Within DFT-PBEsol, the (100) Ga3Co4V surface (space group I4/mmm) (4.0 Å thick) is found to have a magnetization M of 0.00 μ_B/atom.
Within PET-OMat-S (machine-learned potential), the (001) surface of Pd2Au4In3 (space group C2/c) (7.6 Å film) is found to have a γ_surf of 0.69 J/m2.
A neutral Rh-on-Pt antisite in MoRhPt (space group I4mm) (27-atom cell, from the pure elements) was studied in DFT-r2SCAN, where its defect formation energy equals 0.23 eV.
A sheet of GeP (space group R-3m) (4 layers) was studied in HSE06+D3(BJ), where its E_vac − E_CBM equals 4.57 eV.
the (010) Al6Ni5Pt surface (space group Cmmm) (12.3 Å thick) was studied in DFT-r2SCAN, where its electronic density of states near the Fermi level (within about 0.2 eV) equals 0.434 states/eV per atom.
Within DFT-r2SCAN, the (11-20) GaMg3 surface (space group P-6m2) (6.4 Å thick) is found to have a γ_surf of 0.73 J/m2.
Within DFT-PBEsol, La2S3 (lanthanum sulfide) (space group R-3c) is found to have a computed energy gap of 2.57 eV. As measured, La2S3 (phase not stated) has a band gap of 2.91 eV.
Within DFT-HSE06, A15 trimolybdenum silicide is found to have an average volume per atom of 14.3 Å³/atom. In experiments on it, the volume is 14.58 Å³/atom (diffraction).
TiZrSe4 (space group P2/m) was studied in OFR2, where its electronic density of states near the Fermi level (within about 0.4 eV) equals 0.236 states/eV per atom.
Al substituting for Hg (next to 4 Te) in ZnHg2STe2 (space group P3m1) (1 in every 8 substituted) was studied in DFT-PBEsol, where its lattice parameter a equals 4.352 angstrom, its c equals 10.60 angstrom, its ⟨d⟩ from the doped site to its 4 NNs equals 2.642 angstrom and its per-atom volume change ΔV/V0 equals -0.540 %.
the (11-20) AuBa2Si surface (space group R3m) (8.9 Å thick) was studied in DFT-r2SCAN, where its mean NN distance equals 2.877 angstrom, its geometric slab thickness excluding atomic radii equals 6.979 angstrom and its separation of the closest pair of atoms equals 2.467 angstrom.
Within DFT-HSE06, the (100) Cu2MnMgS4 surface (space group I-42m) (13.3 Å thick) is found to have a magnetization M of 0.47 μ_B/atom.